DFT results

With r²SCAN+rVV10, we obtain for PtO2F2 (P-1) an electron effective mass m* of 2.01 m_0. Calculations on Nd2Ni2Ga (Immm) with HSE06 yield a net magnetic moment μ of 1.20 μB per atom. With HSE06, we obtain for KTaO3 (KTO) (R-3) a theoretical direct band gap of 6.355 eV. In the lab, KTaO3 (Pm-3m) shows a smallest direct gap of 4.35 eV (single crystal, spectroscopic ellipsometry). With r²SCAN, we obtain for Ni2B (dinickel boride) (I4/mcm) (+1% isotropic strain within the (001) plane) (remark: without LO-TO splitting) an ω_max(Γ) of 479 cm⁻¹. Calculations on Hf2TiS2Se4 (C2/m) with r²SCAN+D3(BJ) yield a lattice constant a of 18.95 Å, a unit-cell parameter b of 3.648 Å, a c lattice constant of 6.050 Å, a crystallographic density Dx of 6.231 g/cm³, a mean nearest-neighbour (NN) spacing of 2.554 Å and an angle β between the conventional lattice vectors a and c of 90.15 deg. With EAM (force field), we obtain for Pt3Au2 (P-3m1) (+3% isotropic strain within the (11-20) plane) a volume of 17.1 A^3/atom. Calculations on CuGeF6 (P-1) (-1.5% biaxial (001) strain at constant perpendicular cell length) with MS-B86bl yield a net magnetic moment μ of 0.12 μB per atom. With PBEsol, we obtain for TlGaF6 (R-3) a heat of formation of -2.20 eV per atom. With rev-vdW-DF2, we obtain for LaAl2Ge2 (P-3m1) (remark: without LO-TO splitting) an ω_max(Γ) of 274 cm⁻¹. With PBEsol, we obtain for MgCd4Se3S2 (C2) a speed of sound (longitudinal, polycrystalline) of 3.936 km/s, a vt (polycrystal) of 1.814 km/s and a ΘD (elastic) of 204.8 K. Calculations on K2LiSb (R3m) with optB88-vdW yield a volume of 32.6 A^3/atom. Calculations on CaRuCuSi2 (I-4m2) with PBEsol+DMFT yield a largest persistent d-electron local moment in the paramagnet of 0.118 μB, a max. instantaneous d moment of 1.403 μB and a quasiparticle mass enhancement of 1.082. Calculations on FeGeN2 (P63/mmc) with PET-OMat-S (machine-learned potential) yield a compression modulus of 159 GPa. Calculations on TiMoP2 (P-3m1) with PBEsol yield a lowest Γ-point phonon frequency excluding acoustic modes (imaginary reported as negative) of 227.3 cm⁻¹, a phonon-limited basal-plane resistivity at room temperature of 28.66 μΩ cm, a phonon-limited resistivity along the c axis at room temperature of 32.12 μΩ cm, an electron-phonon coupling parameter of 0.323 and an electron mean free path at room temperature of 6.352 nm. Calculations on BeZn3Se3Te (R3m) with r²SCAN+D3(BJ)-ATM (remark: doubtful: it includes the strain energy of another functional's geometry) yield a heat of formation of -0.70 eV per atom. With TASK, we obtain for Na2TaSBr5 (I4mm) (remark: doubtful) an electron effective mass m* of 1.33 m_0. With DSH, we obtain for Ga2TeS (P63mc) a theoretical direct band gap of 1.776 eV. With HSE06, we obtain for ZrRuCoGa (F-43m) a lowest Γ-point phonon frequency excluding acoustic modes (imaginary reported as negative) of 195.1 cm⁻¹. Calculations on SiBr3 (hexabromodisilane) (R-3) (P = 3 GPa) with HSE06+D3 (remark: without LO-TO splitting) yield an ω_max(Γ) of 583 cm⁻¹. With PBEsol, we obtain for CoCuIn2 (Imm2) a compression modulus of 94 GPa. With r²SCAN, we obtain for CdHfO3 (cadmium hafnate) (R-3) (remark: without LO-TO splitting) an ω_max(Γ) of 655 cm⁻¹. Calculations on Cs3FCl2 (P-3m1) with r²SCAN yield a heat of formation of -2.42 eV per atom. With r²SCAN, we obtain for TiW2Nb3C3 (R3) a ρ(300 K) of 25.6 μΩ cm. With LDA, we obtain for GeN (Pnnm) a volume of 14.1 A^3/atom.